Measurements on PbZrO3 (Pbam) find a volume of 14.25 Å³/atom (300 K, diffraction). Within MACE-MPA-0 (machine-learned potential), cubic PbZrO3 [Pm-3m] (started as Pmmm) is found to have an atomic volume of 14.9 Å³ per atom.
Within SevenNet-l3i5 (machine-learned potential), InGa2AlO6 [Cm] (+1.5% biaxial strain in the (100) plane) is found to have an atomic volume of 11.7 Å³ per atom.
ordered Sn₀.₅Ge₀.₅Se₂ [P2/m, No. 10] (+2% uniaxial strain along [001]) was studied in LDA, where its atomic volume equals 23.0 Å³ per atom.
ZnSiN₂ [R3m, No. 160] was studied in SevenNet-0+D3(BJ) (machine-learned potential), where its atomic volume equals 10.6 Å³ per atom.
ordered Ge₀.₅Si₁.₅C₃ [Cm, No. 8] (+2% biaxial strain in the (001) plane) was studied in MACE-MPA-0 (machine-learned potential) (remark: doubtful: this method may have relaxed the cell to another structure than the given one), where its atomic volume equals 10.5 Å³ per atom.
When Si (Fd-3m) is measured, the volume is 20.02 Å³/atom (diffraction). Within CHGNet 0.3.0 (machine-learned potential), Si-I is found to have an atomic volume of 20.4 Å³ per atom.
LaNi₂Zn [P6₃/mmc, No. 194] (-1.2% biaxial strain in the (0001) plane) was studied in MACE-MPA-0 (machine-learned potential), where its atomic volume equals 16.3 Å³ per atom.
Ga₂NP [R3m, No. 160] (at 6 GPa) was studied in PET-MAD-S 1.6 (machine-learned potential), where its atomic volume equals 14.9 Å³ per atom.
Experiment gives Nd2NiO4 (Cmce) a volume of 13.00 Å³/atom (diffraction). Nd₂NiO₄ [Fmmm, No. 69] was studied in PBEsol, where its atomic volume equals 12.2 Å³ per atom.
TiPtAl2 [Fm-3m] (at 4.5 GPa) was studied in PBEsol, where its atomic volume equals 14.4 Å³ per atom.
Within vdW-DF, ordered InP₀.₅As₀.₂₅Sb₀.₂₅ [Cm, No. 8] is found to have an atomic volume of 31.5 Å³ per atom.
Ta₂TiVB₄ [P2/m, No. 10] was studied in PBE, where its atomic volume equals 11.4 Å³ per atom.
CoRuAl₂ [P4/mmm, No. 123] (-3% uniaxial strain along [001]) was studied in PBEsol, where its atomic volume equals 12.2 Å³ per atom.
PdNi₂Sn [Fm3̄m, No. 225] was studied in r2SCAN+rVV10, where its atomic volume equals 13.6 Å³ per atom.
Ba3CrMnO6 [R-3c] was studied in PBE+U, where its atomic volume equals 15.5 Å³ per atom.
When BaPbO3 (C2/m) is measured, the volume is 15.47 Å³/atom (diffraction). Within MACE-MPA-0 (machine-learned potential), tetragonal BaPbO3 [I4/mcm] is found to have an atomic volume of 16.4 Å³ per atom.
In experiments on TaVO5 (Pnma) at ambient pressure, the volume is 16.19 Å³/atom (diffraction). TaVO5 [Pm] (at 4.5 GPa) was studied in PET-OMat-S (machine-learned potential), where its atomic volume equals 12.3 Å³ per atom.
Within PBE+U, CuCrGeO₄ [P6₂22, No. 180] is found to have an atomic volume of 16.9 Å³ per atom.
Within SevenNet-l3i5 (machine-learned potential), ordered GaP₀.₅As₀.₅ [P3m1, No. 156] is found to have an atomic volume of 22.2 Å³ per atom.
Within PBEsol, Mg₅ZnO₆ [Cmmm, No. 65] (at 4 GPa) is found to have an atomic volume of 9.2 Å³ per atom.
When MgTe (P63mc) is measured, the volume is 33.00 Å³/atom (diffraction). Within AM05, rock-salt MgTe is found to have an atomic volume of 25.9 Å³ per atom.
LiCrTiO₄ [Imma, No. 74] (+1.6% biaxial strain in the (010) plane) was studied in rigid-ion Morse (force field), where its atomic volume equals 10.9 Å³ per atom.
Hg₂CdTe₃ [Imm2, No. 44] was studied in PET-OMat-S (machine-learned potential), where its atomic volume equals 36.8 Å³ per atom.
Experimentally, unstrained SiC (F-43m) has a volume of 10.35 Å³/atom (diffraction). 3C-SiC (+0.75% uniaxial strain along [110]) was studied in PET-MAD-S 1.6+D3(BJ) (machine-learned potential), where its atomic volume equals 10.3 Å³ per atom.